First-principles data

[DFT-r2SCAN] Sc5RhAg4 (P4/mmm), (101) surface, 9.7 Å film: ⟨dNN⟩ = 2.802 angstrom, film thickness t from the outermost nuclear positions = 9.412 angstrom, separation of the closest pair of atoms = 2.525 angstrom
[DFT (LDA)] Al8 Mo3 (C2/m), Zn substitutional on Al (site 4 of 4), 1 out of 24 (remark: doubtful: it includes the strain energy of another functional's geometry): ΔE_sub = 0.53 eV
[DFT-HSE06] TiVAl2 (P4/mmm), Nb substituting for Ti, 1 in 9: ΔE_sub = 0.07 eV
[HISS] FeCoNi3 (Cmcm), (001) surface, 3.5 Å film (remark: doubtful: the cells may be in different spin or electronic states, so their differences needn't come from the stated change): density of electronic states g(E) within roughly 0.2 eV on either side of the Fermi level = 0.132 states/eV per atom, spin polarisation near the Fermi level = 57.22 %, largest single-site spin moment (m_max) = 3.392 μ_B
[DFT-PBEsol] Ge6 Ir7 Sc4 (Im-3m), Zn substitutional on Ge, 1 out of 12: density of electronic states g(E) within roughly 0.4 eV on either side of the Fermi level = 0.438 states/eV per atom
[DFT-PBEsol] Ca1 O5 Sr4 (I4/m), (1 1 0) face, film 5.6 angstroms in thickness: ionization potential (IP) = 3.35 eV
[DFT-PBEsol] Pb3Sn2SeTe4 (I4/mmm), (110) surface, 6.3 Å film: EA = 3.58 eV
[DFT-HSE06] Co1 Fe1 Ni3 Pt3 (C2/m): net spin moment = 1.21 μ_B/atom
[DFT-r2SCAN] B1 Zr2 (R3m), (11-20) face, film 4.8 angstroms in thickness (remark: doubtful: the cells may differ in a second way, such as a distortion that only some of them made, so their differences needn't come from the stated change): density of electronic states g(E) within roughly 0.2 eV on either side of the Fermi level = 1.031 states/eV per atom
[MS-PBEl] Hf2TiSe4Te2, neutral Te vacancy (next to 1 Hf and 2 Ti) in a sheet, 27-atom cell (remark: doubtful): workfunction = 4.78 eV
[PET-MAD-S 1.6 (machine-learned potential)] H4 Mg4 P3 Ra4 Sb1 (P3m1): formation energy from the elements = -0.81 eV per atom
[DFT-HSE06] Ag1 In3 Pt2 Y3 (P-62m): density of electronic states g(E) within roughly 0.2 eV on either side of the Fermi level = 0.409 states/eV per atom
[DFT-r2SCAN] C1 O5 Ti4 (P-1), Hf substitutional on Ti (next to 1 C and 5 O), 1 out of 12 (remark: doubtful: the cell may not be fully relaxed): density of electronic states g(E) within roughly 0.4 eV on either side of the Fermi level = 0.368 states/eV per atom
[DFT-PBEsol] TiVO4 (Pmma), (110) surface, 7.9 Å film: density of electronic states g(E) within roughly 0.2 eV on either side of the Fermi level = 0.301 states/eV per atom, spin polarisation near the Fermi level = 76.92 %, largest single-site spin moment (m_max) = 1.092 μ_B
[rVV10] γ-GaSe (R3m), Ta substitutional on Ga (site 2 of 2), 1 out of 14 (remark: doubtful): theoretical widest DOS gap near the Fermi level EF = 0.200 eV [lab value: undoped GaSe (R3m): band gap = 2.01 eV (295 K, photoluminescence peak)]
[DFT-HSE06] N1 Ni2 Si2 Sr1 (I4/mmm): theoretical band gap = 0.00 eV
[DFT-r2SCAN] Al2AsSb (R-3m), (010) surface, 9.5 Å film: surface energy σ = 0.68 J/m2
[DFT-r2SCAN] Mg1 Ru2 Ta1 (Fm-3m): theoretical band gap = 0.00 eV
[DFT-r2SCAN] As1 Ba2 P1 Ru2 (Imma): bulk modulus B = 35 GPa
[HISS] As3 Ba2 Bi1 Pd4 (C222), Ag substitutional on Pd (site 2 of 3), 1 out of 12: density of electronic states g(E) within roughly 0.4 eV on either side of the Fermi level = 0.395 states/eV per atom
[DFT-PBEsol] Ir1 Mg1 Sc2 (P4/mmm): bulk modulus B = 71 GPa
[DFT-PBEsol] Rh8Sn (I4/mmm): formation energy from the elements = -0.07 eV per atom
[r2SCAN+SOC] Ti3Pt (Pm-3n): density of electronic states g(E) within roughly 0.4 eV on either side of the Fermi level = 1.161 states/eV per atom
[r2SCAN+SOC] Co1 Hf3 Sb2 Zr3 (P-62m): density of electronic states g(E) within roughly 0.4 eV on either side of the Fermi level = 0.750 states/eV per atom